Simulation summary

rhombohedral TiNbC2 (R-3m, #166) by r2SCAN meta-GGA → volume per atom 10.7 A^3/atom
orthorhombic Ti3Mn4Os2Si3 (Imm2, #44) by GGA-PBE → volume per atom 12.7 A^3/atom
orthorhombic CuIrS3 (Cmc2_1, #36) by r2SCANh → volume per atom 16.1 A^3/atom
RbNbO3 (Cmcm) by r2SCAN meta-GGA → volume per atom 24.6 A^3/atom [expt.: RbNbO3 (P-1): volume = 17.24 Å³/atom (diffraction)]
orthorhombic RaBaSiS4 (Pnma, #62) by r2SCAN+rVV10 → volume per atom 27.2 A^3/atom
rocksalt lanthanum monotelluride by GGA-PBEsol → volume per atom 32.6 A^3/atom [expt.: volume = 33.32 Å³/atom (diffraction)]
orthorhombic RuCl2F (Immm, #71) by r2SCAN+rVV10 → volume per atom 18.9 A^3/atom
monoclinic KCr2O4 (P2_1/m, #11) by r2SCAN+rVV10 → volume per atom 13.0 A^3/atom
C3H2N2S (P1) by r2SCAN+D4 → volume per atom 14.6 A^3/atom
monoclinic Ca2LaBiO6 (Pc, #7) by GGA-PBE → volume per atom 14.8 A^3/atom
tetragonal BaNiSi2O6 (I4/mmm, #139) by r2SCAN+U → volume per atom 13.6 A^3/atom
tetragonal Cu2AuAl (P4/nmm, #129) by r2SCAN meta-GGA → volume per atom 13.6 A^3/atom
orthorhombic Sc3ReC4 (Immm, #71) by r2SCAN meta-GGA → volume per atom 11.6 A^3/atom
monoclinic NaCaV2Se4 (P2/m, #10) by r2SCAN+rVV10 → volume per atom 21.1 A^3/atom
hexagonal KMnH3 (P6_3/mmc, #194) by r2SCAN meta-GGA → volume per atom 14.5 A^3/atom
3R-AgScO2 by GGA-PBE → volume per atom 14.1 A^3/atom
trigonal Ta5C3S4 (P3m1, #156) by GGA-PBE → volume per atom 16.8 A^3/atom
monoclinic CsBiGeS4 (P2_1, #4) by r2SCAN+rVV10 → volume per atom 28.3 A^3/atom [expt.: CsBiGeS4 (P21/c): volume = 28.72 Å³/atom (153 K, diffraction)]
orthorhombic LaRhS3 (Pnma, #62) by GGA-PBE → volume per atom 19.6 A^3/atom
tetragonal CoAsO4 (I-4, #82) by r2SCAN+U → volume per atom 16.6 A^3/atom
trigonal disodium hexafluorotitanate (P-31m, #162) by r2SCAN meta-GGA → volume per atom 12.7 A^3/atom [expt.: Na2TiF6 (P-3m1): volume = 13.93 Å³/atom (diffraction)]
monoclinic Rb2Tl2Al3F13 (C2/m, #12) by r2SCAN+rVV10 → volume per atom 14.9 A^3/atom
tetragonal Fe2NiPd (I-4m2, #119) by r2SCAN meta-GGA → volume per atom 12.6 A^3/atom
tetragonal ScW2Rh (P4mm, #99) by r2SCAN meta-GGA → volume per atom 16.4 A^3/atom
cubic germanium (Ia-3, #206) by r2SCAN meta-GGA → volume per atom 21.1 A^3/atom [expt.: Ge (Fd-3m): volume = 22.63 Å³/atom (298 K, diffraction)]
hexagonal CsFe2O3F (P6_322, #182) by r2SCAN meta-GGA → volume per atom 19.1 A^3/atom
orthorhombic FePdO4 (Cmmm, #65) by r2SCAN meta-GGA → volume per atom 9.7 A^3/atom
Sr2Bi2O5 (P21/m) by HSE06 hybrid DFT → volume per atom 19.2 A^3/atom
monoclinic CsCr5Se8 (C2/m, #12) by r2SCAN meta-GGA → volume per atom 22.7 A^3/atom
monoclinic HfTiSe6 (Pm, #6) by r2SCAN+rVV10 → volume per atom 22.7 A^3/atom
orthorhombic Mn3Ni8Cu2Ga3 (Pmmm, #47) by r2SCAN meta-GGA → volume per atom 11.7 A^3/atom
cubic LiCa3N (Pm-3m, #221) by r2SCAN+rVV10 → volume per atom 24.6 A^3/atom